Simulation summary

NbAu6Ag (C2/m, no. 12), -3.6% uniaxial strain parallel to [001] by GGA-PBEsol => atomic volume 17.0 Å3/atom
PtCuSn6 (R-3) by GGA-PBEsol => atomic volume 23.5 Å3/atom
Ti6NbWFe4 (I4/mmm, no. 139) by GGA-PBEsol => atomic volume 13.8 Å3/atom
C8H4N2 (P2_1/c, no. 14), pressurized to 4.5 GPa by rVV10 => atomic volume 9.1 Å3/atom; vs measured: C8H4N2 (P21/c) at ambient pressure: volume 11.77 Å³/atom (293 K, diffraction)
Hf2V2C3 (C2/m, no. 12) by MACE-MPA-0 (machine-learned potential) => atomic volume 12.2 Å3/atom
MgTi2O4 (Fd-3m, no. 227), +2.4% uniaxial strain parallel to [111] by GGA-PBEsol => atomic volume 10.8 Å3/atom
CaHgAs (P63/mmc) by vdW-DF2 => atomic volume 27.7 Å3/atom
Hg7S3Te4 (R3m, no. 160) by Stillinger-Weber (force field) => atomic volume 29.7 Å3/atom